Simulation summary

trigonal Se [P3221]
functional: RPBE
remark: it relaxed far from the starting structure
volume: 54.3 Å³ per atom
experimental value: volume 27.10 Å³/atom (diffraction)

α-cesium antimony chloride [P321, #150], on the r2SCAN+rVV10 structure
functional: HLE17
computed band gap: 2.91 eV
experimental value: optical gap 2.96 eV (powder, diffuse reflectance)

cubic EuBa2SbO6 [Fm-3m, #225]
functional: HSEsol
volume: 14.9 Å³ per atom
experimental value: volume 15.29 Å³/atom (diffraction)

half-Heusler NiDySb
functional: RPBE
energy of formation: -0.88 eV per atom